Calculated properties

At the r2SCAN level, tetragonal double perovskite Cs2AgAuCl6 shows a net magnetic moment μ of 0.00 μ_B/atom.

According to r2SCAN, orthorhombic ZrTa2Tc2Os (space group Cmmm) has a formation energy from the elements of -0.57 eV/atom.

At the HSE06 level, MgGeTeO6 (space group P312) shows a computed Eg of 4.86 eV.

According to r2SCAN+rVV10, Ba6SnN2Te (space group P-6m2) has a theoretical density of 5.52 g cm⁻³, a signed distance to the hull of all other phases (positive above) of -44 meV per atom and a cohesive energy of 3.97 eV/atom.

According to anisotropic Eliashberg theory in r2SCAN, cubic Sc3PbC (space group Pm-3m) has an anisotropic Migdal–Eliashberg critical temperature Tc calculated with r²SCAN of 0.0 K.

At the r2SCAN level, MgPdAs (space group I4/mmm) shows a theoretical density of 6.47 g cm⁻³, a signed distance to the hull of all other phases (positive above) of -6 meV per atom, a cohesive energy of 3.53 eV/atom and a DOS at the Fermi level of 0.23 per eV per atom.

According to PBEsol, Reuss's bound at 300 K, cristobalite-type BPO4 (space group I-4) has a PBEsol-calculated K_Reuss at room temperature of 51 GPa. As measured, it has a bulk modulus of 56 GPa (powder, high-pressure X-ray diffraction).

According to r2SCAN+rVV10, clinopyroxene ZnSiO3 (space group C2/c) has a net magnetic moment μ of 0.00 μ_B/atom.

According to r2SCAN+rVV10, hexagonal KGeAs (space group P6_3mc) has a formation energy from the elements of -0.40 eV/atom.

According to strained cells' levels (r2SCAN, without spin-orbit coupling), cubic Li6BeO4 (space group Fd-3m) (temperature: 300, bands: hse06, carriers: holes, doping: 19) has a hole deformation potential Ξh of 2.5 eV.

According to r2SCAN, averaged at 300 K, tetragonal LiInO2 has an average hole effective mass of 1.32 mₑ.

According to PBEsol, La2LuSn (space group P4/mmm) has an electron-phonon resistivity at 300 K of 68.9 μΩ·cm.

According to r2SCAN, CaCu5-type YFe5 has an rms Fermi velocity of 3.51 10⁵ m/s and a majority-spin plasma frequency squared minus minority-spin plasma frequency squared of 10.0 eV².

At the r2SCAN level, tetragonal Sr3Hg2 (space group P4/mbm) shows a r2SCAN logarithmically averaged phonon energy ħω_log of 5.3 meV, a London magnetic penetration depth of the defect-free crystal from r2SCAN of 80 nm, a ξ0 (clean limit, r2SCAN) of 2269 nm and a λ⟨ω²⟩ of 20 meV².

At the r2SCAN level, La2CH2 (space group P-3m1) shows a formation energy from the elements of -0.46 eV/atom.

According to r2SCAN, alpha-SnSe (space group Pnma) has an electron density-of-states effective mass of 0.42 mₑ, a m*e along the lightest axis of 0.15 mₑ, a heaviest principal electron mass of 0.28 mₑ, an energy separation to the next conduction band at the CBM of 0.77 eV, a density of states effective mass of holes mdh of 0.58 mₑ and a lowest hole effective mass in any crystal direction of 0.20 mₑ. In experiments on it, the hole mass is 0.15 m_e (orthorhombic, distorted NaCl).

According to r2SCAN+rVV10, rhombohedral PbBi2Si2O8 (space group R-3m) (remark: without LO-TO splitting) has a highest-frequency Γ mode without LO–TO splitting of 896 cm⁻¹.

At the r2SCAN+rVV10 level, trigonal Pd6S (space group P-31c) shows a formation energy from the elements of -0.15 eV/atom.

According to r2SCAN+rVV10, LaSe2 (space group P21/c) has a formation energy from the elements of -2.04 eV/atom.

According to r2SCAN+rVV10, rhombohedral AcGaF6 (space group R-3m) has a formation energy from the elements of -3.79 eV/atom.

According to r2SCAN, rhombohedral YSc2Be2P2 (space group R-3m) has a theoretical density of 3.54 g cm⁻³, a cohesive energy of 4.86 eV/atom and a DOS at the Fermi level of 0.291 per eV per atom.

According to phonons alone in r2SCAN, at 300 K, cubic MgIr4Al3 (space group Im-3m) has a mean free path of conduction electrons at room temperature with the r2SCAN meta-GGA of 103.2 nm.

According to r2SCAN+D4, Si2OBr2 (space group C2/m) has a net magnetic moment μ of 0.00 μ_B/atom.

According to BEEF-vdW against the same mixture, K3Li2Au (space group P4/nmm) (compare: mixture) has a ΔE vs. competing-phase mixture (BEEF-vdW) of 67 meV per atom.

At the r2SCAN+rVV10 level, Sc2CI2 (space group R-3m) shows a theoretical density of 5.10 g cm⁻³, a signed distance to the hull of all other phases (positive above) of 24 meV per atom and a cohesive energy of 4.91 eV/atom.

According to Boltzmann equation in PET-MAD, on a structure that the potential relaxed and DFT didn't, orthorhombic K2Na3GaO4 (space group Pmc2_1) (temperature: 300) has a κC/(κP + κC) at room temperature (phonon BTE, ML potential) of 48 %, a proportion of heat-carrying phonon scattering due to 4-phonon interactions at room temperature (Peierls-Boltzmann equation, machine-learning force field) of 12 % and a phonon MFP at 50% of cumulative κL at room temperature from the Boltzmann transport equation with an MLIP of 6.4 nm.

At the r2SCAN level, Li2ZnSiO4 (space group Pmn21) shows a net magnetic moment μ of 0.00 μ_B/atom.

According to HSE06, rhombohedral LiAgCrO4 (space group R3) has a computed Eg of 3.02 eV.

At the r2SCAN+rVV10 level, tetragonal La2SnSbTe2 (space group P-4m2) shows a theoretical density of 6.88 g cm⁻³, a signed distance to the hull of all other phases (positive above) of 34 meV per atom, a cohesive energy of 4.68 eV/atom and a DOS at the Fermi level of 0.48 per eV per atom.

At the r2SCAN level, tetragonal ScCo2Ge2 (space group I4/mmm) shows a V/N of 14.6 Å3/atom.

According to self-consistent phonons (a learned potential corrected by PBEsol, on DFT's structure as the potential relaxed it when warm), cubic ZrRu3C (space group Pm-3m) (temperature: 300) has a lowest static phonon frequency in the superlattice at room temperature (SCPH, PBEsol-corrected potential) of 76 cm⁻¹, a static ω_min of the cell-doubling modes (SCPH, 300 K, PBEsol-corrected potential) of 127 cm⁻¹, a static SCPH frequency of the lowest Γ-point optical mode at room temperature with a PBEsol-corrected potential of 164 cm⁻¹, a 300 K anharmonicity metric σ including thermal and zero-point fluctuations (SCPH, machine-learned force field corrected to PBEsol) of 0.17, a volume per atom at room temperature (SCPH, PBEsol-corrected ML potential) of 13.37 Å3/atom and a vibrational free energy at room temperature (SCPH, PBEsol-corrected ML potential) of 12.9 meV per atom.

At the r2SCAN+U level, rhombohedral NiF2 (space group R-3m) (remark: the magnetic order is undecided) shows a site magnetic moment (max.) of 1.75 Bohr magnetons, a μ0M of 0.66 T and a magnetic energy difference ΔE = E_other − EFM (lowest-energy other order) of 0.0 meV per magnetic atom. In experiments on NiF2 (tetragonal, P42/mnm), the ordered moment is 2 μB (for Ni, 23 K).